First-principles data

NpS in Fm-3m by HISS -> largest single-site spin moment (m_max) 3.006 μB; vs measured: ordered moment 0.9 μB (NaCl type, for Np)
Rb2LiCrBr6 in P-3m1, (10-10) surface, 18.9 Å film by HISS -> largest single-site spin moment (m_max) 3.051 μB
monoclinic H4CrO2Cl2 in C2/m, no. 12 by SCAN+rVV10 (remark: not the ground state) -> largest single-site spin moment (m_max) 3.716 μB
scandium aluminate perovskite in Pnma, no. 62, hafnium-on-aluminum substitution, 1 in every 8 substituted by DFT-PBEsol (remark: doubtful: differences from other cells or methods may come from unequal k-meshes, smearings or other settings) -> largest single-site spin moment (m_max) 0.148 μB
monoclinic Cs4IrS4 in C2/m, no. 12 by DFT (LDA) (remark: not the ground state; doubtful: the smearing may have much effect on the result) -> largest single-site spin moment (m_max) 0.946 μB
trigonal AcCuTeO6 in P312, no. 149 by r²SCAN+D3(BJ)-ATM -> largest single-site spin moment (m_max) 1.032 μB
triclinic Cu3Nb2O8 in P-1, no. 2 by DFT (r2SCAN) (remark: not the ground state) -> largest single-site spin moment (m_max) 0.681 μB; vs measured: ordered moment 0.69 μB (triclinic, polar helicoidal magnetic phase, powder, for Cu, 1.6 K)
HfTi2VSe8 in P2/m, sheet, 2 layers by HSE06+D3(BJ) -> largest single-site spin moment (m_max) 1.734 μB
triclinic CuSiF6 (cupric hexafluorosilicate) in P-1, no. 2 by B3PW91 -> largest single-site spin moment (m_max) 0.858 μB
monoclinic InAl2BP4 in Cm, no. 8, neutral phosphorus vacancy defect (site 3 of 4), cell size N_atoms = 32 by r²SCAN+rVV10 -> largest single-site spin moment (m_max) 0.182 μB
tetragonal Pr2O2Te (praseodymium oxytelluride) in I4/mmm, no. 139 by hybrid DFT (HSE06) -> largest single-site spin moment (m_max) 1.871 μB
(110)-oriented wolframite-type nickel(II) tungstate surface, thickness t = 10.6 Å by LDA+U (remark: not the ground state) -> largest single-site spin moment (m_max) 1.691 μB
CrAuF6 in R-3 by TM -> largest single-site spin moment (m_max) 2.334 μB
K2CuO2 in I4/mmm by hybrid DFT (HSE06) (remark: doubtful: the run may have ended in a false, metastable or unconverged electronic or spin state) -> largest single-site spin moment (m_max) 0.350 μB
Ta2VO6 in P42/mnm by DFT (LDA) (remark: not the ground state; doubtful: the moment doesn't fit the electron count, so bands are partly filled on this k-mesh) -> largest single-site spin moment (m_max) 2.178 μB
monoclinic MnPt2Se6 in C2/m, no. 12 by DFT (r2SCAN) -> largest single-site spin moment (m_max) 3.358 μB
trigonal In2Al6P5As3 in P3m1, no. 156, neutral indium vacancy defect (next to 4 P), cell size N_atoms = 64 by MS1 -> largest single-site spin moment (m_max) 0.320 μB
monoclinic V2Sn3S10 in C2/m, no. 12, two-dimensional structure, 1-layer slab by HSE03 (remark: doubtful: the cells may be in different spin or electronic states, so their differences needn't come from the stated change) -> largest single-site spin moment (m_max) 1.203 μB
monoclinic Hf4VS8Se2 in Cm, no. 8, two-dimensional structure, 2-layer by HISS -> largest single-site spin moment (m_max) 1.130 μB
(100)-oriented tetragonal NpOS surface in P4/nmm, no. 129, thickness t = 7.5 Å by DFT (r2SCAN) -> largest single-site spin moment (m_max) 3.132 μB
orthorhombic Ti2BrI5 in Amm2, no. 38 by r²SCAN+D3(BJ)-ATM (remark: doubtful: the cell's symmetry or starting geometry may have kept it from a lower structure) -> largest single-site spin moment (m_max) 0.924 μB
tetragonal SrPbSe2 in P4/mmm, no. 123, bismuth-on-lead substitution, 1 in every 8 substituted by TASK -> largest single-site spin moment (m_max) 0.340 μB
(11-20)-oriented rhombohedral MgY2CoO6 surface in R-3, no. 148, thickness t = 5.4 Å by hybrid DFT (HSE06) -> largest single-site spin moment (m_max) 2.313 μB
bandylite (H4CuBO4Cl) by DFT-PBEsol -> largest single-site spin moment (m_max) 0.672 μB